Calculated properties

| crystal | space group | theory | theoretical E_gap [eV] | experimental value |
|---|---|---|---|---|
| Mg24PN15 | C2 | r2SCANh | 2.39 | - |
| Ca2V2O7 | P-1 | hybrid DFT (HSE06) | 4.56 | band gap = 2.67 eV (powder, UV-visible absorption edge) |
| BaSrMg4N4 | P-3m1 | DFT (r2SCAN) | 1.36 | - |
| Pb4Zr3TiO12 | Pm | hybrid DFT (HSE06) | 3.92 | - |
| Cu2MgSiSe2S2 | C2 | hybrid DFT (HSE06) | 2.49 | - |
| Zn7GeF16 | Pm | hybrid DFT (HSE06) | 4.24 | - |
| zinkosite (ZnSO4) | - | an optimally tuned hybrid with spin-orbit coupling | 8.06 | - |
| CaZn2MnN16H32Cl8 | P2/m | r2SCAN+rVV10 | 2.91 | - |
| MgB4 | Pnma | hybrid DFT (HSE06) | 0.66 | - |
| LaWN3 | Pca21 | hybrid DFT (HSE06) | 1.71 | LaWN3 (R3c): band gap = 1.2 eV (powder) |
| Zn2As2O7 | C2/c | GW (G0W0 from r2SCAN) | 5.09 | - |
| Sr3Al2Si3O12 | Ia-3d | hybrid DFT (HSE06) | 6.41 | - |
| Hg3Te2Br2 | I213 | DD-RSH-CAM with spin-orbit coupling | 2.94 | band gap = 2.7 eV (cubic) |
| K15Al17Se32 | P1 | hybrid DFT (HSE06) | 3.13 | - |
| cubic double perovskite Sr2AlSbO6 | - | hybrid DFT (HSE06) | 4.23 | - |
| KNaGa2Te4 | C2/c | hybrid DFT (HSE06) | 1.89 | - |
| schafarzikite-type ZnSb2O4 | - | hybrid DFT (HSE06) | 3.63 | - |
| BaCe(O2)3 | Pm-3 | hybrid DFT (HSE06) | 2.38 | - |
| GeAs | C2/c | hybrid DFT (HSE06) | 1.85 | GeAs (monoclinic layered, C2/m): band gap = 0.8 eV (single crystal, 77 K, scanning tunnelling spectroscopy) |
| V17S32 | P-1 | hybrid DFT (HSE06) | 0.11 | - |
| Rb4MgBr6 | R-3c | r2SCAN+rVV10 | 4.65 | - |
| HgGaS2Cl | I-42d | hybrid DFT (HSE06) | 2.53 | - |
| LiOH·H2O | C2221 | hybrid DFT (HSE06) | 6.73 | - |
| Cs2Pd3Se4 | Fmmm | hybrid DFT (HSE06) | 1.84 | - |
| Ca2OSe | Pmmm | HSEsol | 2.81 | - |
| Zn16S15 | I-43m | hybrid DFT (HSE06) | 3.34 | - |
| Sc3Zr6C8 | P1 | DFT (r2SCAN) | 0.00 | - |
| W5Re2Ge2 | I4/mmm | DFT (r2SCAN) | 0.00 | - |
| Be4CrN4 | P63mc | hybrid DFT (HSE06) | 1.55 | - |
| KGe5P7 | P2/m | hybrid DFT (HSE06) | 0.78 | - |
| ZnSnP2 | Cm | hybrid DFT (HSE06) | 1.33 | ZnSnP2 (I-42d): band gap = 1.45 eV (298 K) |
| CuPt-ordered Ga0.5Al0.5As | - | r2SCAN+rVV10 | 1.37 | - |